First-principles data

NbTe4 (P4/mcc, no. 124) by MACE-MPA-0 (machine-learned potential) → formation energy -0.4 eV atom⁻¹
Ga2RuSc6 (P-62m, no. 189) by HSE (remark: doubtful: it includes the strain energy of another functional's geometry) → formation energy -0.5 eV atom⁻¹
Mo3TaSe6Te2 (P-6m2, no. 187) by r²SCAN (remark: doubtful: it includes the strain energy of another functional's geometry) → formation energy -0.6 eV atom⁻¹
AgNiSe3 (C2/m, no. 12) by GGA-PBEsol → formation energy -0.2 eV atom⁻¹
In3Ga5Al2P6As4 (C2) by DFT-LDA (remark: doubtful: it includes the strain energy of another functional's geometry) → formation energy -0.3 eV atom⁻¹
Cu4Ni3Co3 (P3m1, no. 156) by DFT-LDA (remark: doubtful: it includes the strain energy of another functional's geometry) → formation energy 0.0 eV atom⁻¹
Pb2SrO2BrCl (P-1, no. 2) by r²SCAN+rVV10 → formation energy -1.9 eV atom⁻¹
GaBAs2 (P3m1, no. 156) by DFT-LDA (remark: doubtful: it includes the strain energy of another functional's geometry) → formation energy 0.1 eV atom⁻¹
Zr4Mg5 (I4/mmm, no. 139) by r²SCAN+SOC (remark: doubtful: it includes the strain energy of another functional's geometry) → formation energy 0.0 eV atom⁻¹
Cu2BeSiTe4 (I-42m, no. 121) by GGA-PBEsol → formation energy -0.1 eV atom⁻¹
NpNa4O5 (I4/m, no. 87) by r²SCAN → formation energy -2.4 eV atom⁻¹ [experiment: formation enthalpy = -2300 kJ/mol (298.15 K, solution calorimetry)]
PtHf3S8 (P2/m, no. 10), free-standing 2D crystal, 1 layer by r²SCAN (remark: doubtful: it includes the strain energy of another functional's geometry) → formation energy -1.4 eV atom⁻¹
NiInSb (F-43m, no. 216) by DFT-LDA → formation energy -0.1 eV atom⁻¹
ordered Ba0.25Sr0.75RhCoSn2 (I4mm, no. 107) by r²SCAN → formation energy -0.4 eV atom⁻¹
Al6CuNi3 (P3m1, no. 156) by DFT-LDA → formation energy -0.6 eV atom⁻¹
In2Ir2La (I4/mmm, no. 139) by vdW-DF-cx (remark: doubtful: it includes the strain energy of another functional's geometry) → formation energy -0.4 eV atom⁻¹
AuCuGe4P4 (P2/c) by BEEF-vdW (remark: doubtful: it includes the strain energy of another functional's geometry) → formation energy 0.2 eV atom⁻¹
Cu2La2Mg (P4/mbm, no. 127) by optPBE-vdW (remark: doubtful: it includes the strain energy of another functional's geometry) → formation energy -0.2 eV atom⁻¹
Sn3PbCd4S8 (Pmm2, no. 25) by SCAN+rVV10 (remark: doubtful: it includes the strain energy of another functional's geometry) → formation energy -0.6 eV atom⁻¹
ordered Cd0.25Zn0.75Se0.5Te0.5 (R3m, no. 160) by GGA-PBEsol → formation energy -0.5 eV atom⁻¹
Fe3MnSe4F4 (P3m1, no. 156) by r²SCAN+rVV10 (remark: doubtful: it includes the strain energy of another functional's geometry) → formation energy -1.2 eV atom⁻¹
Al4NiSc (P21/m, no. 11) by BEEF-vdW (remark: doubtful: it includes the strain energy of another functional's geometry) → formation energy -0.5 eV atom⁻¹
Sn3Au3CuIn2 (P3m1, no. 156) by N12 (remark: doubtful: it includes the strain energy of another functional's geometry) → formation energy -0.1 eV atom⁻¹
MoW3V3 (P-1, no. 2) by GGA-PBEsol → formation energy -0.1 eV atom⁻¹
Fe5Co4Ge (C2/m) by GGA-PBEsol → formation energy -0.1 eV atom⁻¹
HfTiSi2O8 (Immm) by HSE → formation energy -2.9 eV atom⁻¹
Mo2W2TiTa (I4/mmm, no. 139) by r²SCAN → formation energy -0.1 eV atom⁻¹
Ag2Pd6B (Fm-3m, no. 225) by GGA-PBEsol → formation energy -0.2 eV atom⁻¹
Pb2CaBr6 (C2/m, no. 12) by MS1 (remark: doubtful: it includes the strain energy of another functional's geometry) → formation energy -1.4 eV atom⁻¹
V11Cr (Cmmm) by SevenNet-l3i5 (machine-learned potential) → formation energy 0.0 eV atom⁻¹
AlLuMgO4 (R3m, no. 160) by GGA-PBEsol → formation energy -3.1 eV atom⁻¹
Al6CuCo5 (Cmmm, no. 65) by SevenNet-l3i5 (machine-learned potential) → formation energy -0.6 eV atom⁻¹